DFT results

At the PBEsol level, In2PbCl6 (R3) shows a static permittivity of 14.5.
At the OFR2 level, CuSn2 (Fm-3m) shows an energy of formation of 0.05 eV/atom.
According to r²SCAN, PbTe (P63/mmc) (+2.4% biaxial strain in the (11-20) plane, other dimensions held) has a mean distance to the nearest neighbour of 3.338 Å, a shortest distance from Pb to its first shell of neighbours of 3.338 Å and a longest distance from Pb to its first shell of neighbours of 3.349 Å.
At the PET-OMat-S (machine-learned potential) level, CdMgSSe (Cm) shows a bulk modulus of 48 GPa.
At the PBEsol level, Li3TaTe4 (P-43m) shows a hole mass (harmonic mean over directions) of 1.129 m_e, a shear modulus (Hill average) of 3.30 GPa, a Young's modulus (Hill average) of 8.68 GPa, an elastic constant C11 of 20.54 GPa and an elastic constant C12 of 1.54 GPa.
According to PET-OMat-S (machine-learned potential), double perovskite strontium aluminum tantalate (-2.4% uniaxial strain along [001]) (remark: without LO-TO splitting) has a top optical phonon of 854 cm-1.
At the PBEsol level, NbCo2Pt (Fm-3m) shows a density of states within about 0.2 eV of the Fermi level of 1.376 states/eV per atom, a mean Fermi velocity of 2.127 10⁵ m/s, a spin polarisation near the Fermi level of -53.93 % and a largest spin moment on one atom of 0.455 μB.
At the Stillinger-Weber (force field) level, ordered Cd0.75Hg0.25S0.25Se0.5Te0.25 (Cm) shows a transverse speed of sound in a polycrystal of 2.064 km/s and an elastic Debye temperature of 224.4 K.
According to PBEsol, Mo2BSn (P63/mmc) (remark: without LO-TO splitting) has a top optical phonon of 658 cm-1.
At the HSE06 level, HfV2In4 (I4/mmm) shows a volume of 19.1 Å³/atom.
At the r²SCAN level, NiAs-type AlAs (P63/mmc) (-1% uniaxial strain along [0001]) shows a volume of 18.0 Å³/atom. As measured, unstrained AlAs (F-43m) has a volume of 22.67 Å³/atom (diffraction).
According to SOGGA, IrAgCu2Al4 (P3m1) has a volume of 14.8 Å³/atom.
At the rMS-RPBEl level, BaHfAs2O8 (P-3) shows a volume of 16.6 Å³/atom.
At the r²SCAN+rVV10 level, HfW2N2 (Immm) shows a volume of 11.9 Å³/atom.
At the r²SCAN level, CsI2 (C2/m) (+2.25% shear strain between [010] and [100]) shows a mean distance to the nearest neighbour of 3.345 Å, a shortest distance from I to its first shell of neighbours of 2.883 Å and a longest distance from I to its first shell of neighbours of 3.295 Å.
According to optB88-vdW, LuSbI6 (C2) (-1% biaxial strain in the (001) plane) has a volume of 42.2 Å³/atom.